Formula  Symmetry  Case  Method  Remark  Result  experiment
Sn2SbIn  Fm-3m  -  PET-OMAD-S (machine-learned potential)  -  volume per atom 26.0 Å3/atom  -
ordered Ge0.4Si0.6  R3m  -  Tersoff (force field)  -  volume per atom 21.0 Å3/atom  -
GeSi11  P3m1  -  DFT-r2SCAN  -  formation enthalpy 0.00 eV per atom  -
lonsdaleite germanium  -  (10-10) plane strained biaxially by +3.6%  Tersoff (force field)  -  volume per atom 23.9 Å3/atom  unstrained Ge (Fd-3m): volume = 22.63 Å³/atom (298 K, diffraction)
Sr2HgCrS4  P4/mmm  [001]–[100] shear strain: +1.5%  DFT-PBEsol  -  calculated E_gap 0.40 eV  -
wurtzite InSb  P63mc  +0.5% biaxial strain in the (11-20) plane  PBE+D3(BJ)  -  volume per atom 35.2 Å3/atom  unstrained InSb (F-43m): volume = 34.12 Å³/atom (diffraction)
TiSi  Cmmm  -3% uniaxial strain along [001]  PET-OMAD-S (machine-learned potential)  without LO-TO splitting  ω_max(Γ) 389 1/cm  -
HfZrN  Cmmm  +2% axial strain along [010] at fixed cross-section  DFT-r2SCAN  -  DOS within ~0.2 eV of EF 0.422 states/eV per atom; strain energy 6.596 meV/atom; uniaxial tensile stress (negative in compression) 6.462 GPa  -
Cd3Zn3S5Te  P3m1  -  DFT (LDA)  doubtful: it includes the strain energy of another functional's geometry  formation enthalpy -0.67 eV per atom  -
Al3As2PO12  C2  +1.6% uniaxial deformation along [001]  CHGNet 0.3.0 (machine-learned potential)  -  volume per atom 14.9 Å3/atom  -
BaSc2ZrO6  P4/mmm  -  DFT-PBEsol  doubtful  reciprocal of the direction-averaged inverse hole effective mass 0.945 m0  -
GePdO2  P4/mmm  -  DFT-PBEsol  -  DOS within ~0.2 eV of EF 0.422 states/eV per atom; average Fermi velocity 4.038 10⁵ m/s; G_Hill 29.18 GPa; Hill-averaged Young's modulus 82.00 GPa; elastic modulus C11 362.8 GPa; elastic modulus C12 164.4 GPa  -
NbSbBr  P-6m2  -  DFT (LDA)  doubtful: it includes the strain energy of another functional's geometry  formation enthalpy -0.47 eV per atom  -
MoNbVSi6  P2  -  SevenNet-l3i5 (machine-learned potential)  -  formation enthalpy -0.48 eV per atom  -
ordered W0.75Mo0.25Se3  P4  pressurized to 4 GPa  PET-MAD-S 1.6+D3(BJ) (machine-learned potential)  -  volume per atom 24.0 Å3/atom  -
TiSnS3Se  P3m1  -  PBE+D3(BJ)  -  formation enthalpy -0.69 eV per atom  -
chromium nitride (CrN)  I4/mmm  pressurized to 5 GPa  DFT-PBEsol  -  ΔV/V -1.763 %  -
ordered FeSn0.5Si0.5  P-6m2  -  MACE-MPA-0 (machine-learned potential)  -  G_Hill 66.99 GPa; Hill-averaged Young's modulus 170.8 GPa; elastic modulus C11 240.3 GPa; elastic modulus C12 102.8 GPa; elastic modulus C13 74.40 GPa; elastic modulus C33 176.0 GPa  -
GaScN2  P3m1  -  r²SCAN+rVV10  doubtful: it includes the strain energy of another functional's geometry  formation enthalpy -1.26 eV per atom  -
CrMn2Ni3P3  Amm2  -2% biaxial strain in the (010) plane  DFT-PBEsol  -  magnetization M 0.77 μ_B/atom  -
VSnS4  C2/m  -  rVV10  -  magnetization M 0.12 μ_B/atom  -
rutile-type chromium dioxide  -  +0.5% uniaxial deformation along [001]  DFT (LDA)  -  DOS within ~0.2 eV of EF 0.251 states/eV per atom; electron spin polarization in an energy window around EF 99.36 %; maximum local spin moment 1.954 μ_B  -
Li2MnTa3O8  R3m  -  DFT-PBEsol  -  magnetization M 0.31 μ_B/atom  -
ordered In0.25Ga0.25Al0.5N  Pm  (010) plane strained biaxially by -1.2%  DFT-PBEsol  -  reciprocal of the direction-averaged inverse hole effective mass 0.609 m0; strain energy 3.930 meV/atom; avg. in-plane stress (+ = tension) -4.296 GPa  -
InTi2S4I  P4/mmm  -  DFT-r2SCAN  doubtful: it includes the strain energy of another functional's geometry  formation enthalpy -0.87 eV per atom  -
CdZn5S6  R3m  +2% uniaxial strain along [0001]  MACE-MPA-0 (machine-learned potential)  -  volume per atom 21.4 Å3/atom  -
Na2TaNbO6  P4/m  -  DFT-PBE  -  average electron effective mass 0.43 m0  -
dhcp aluminum  -  +3% (0001) biaxial strain, out-of-plane dimension fixed  DFT-PBEsol  -  DOS within ~0.2 eV of EF 0.426 states/eV per atom; average Fermi velocity 12.84 10⁵ m/s; strain energy 16.62 meV/atom; avg. in-plane stress (+ = tension) 4.828 GPa  -
LaFe2B2  Fddd  -  DFT-PBE  -  magnetization M 0.01 μ_B/atom  -
PdNiGe2  Pmn21  +1.5% biaxial strain in the (001) plane  DFT-PBEsol  -  length of lattice vector a 3.562 Å; unit-cell parameter b 5.624 Å; lattice parameter c 5.889 Å; ρ_calc 8.738 g/cm^3; mean nearest-neighbour distance 2.413 Å; minimum distance from Ni to its nearest neighbors 2.418 Å  -
AlSc2N3  P-3m1  -  DFT-PBE  -  minimum optical phonon frequency ω_min at the Γ point (imaginary modes negative) 176.8 1/cm  -
Cd2Au  I4/mcm  -  DFT (LDA)  without LO-TO splitting  ω_max(Γ) 198 1/cm  -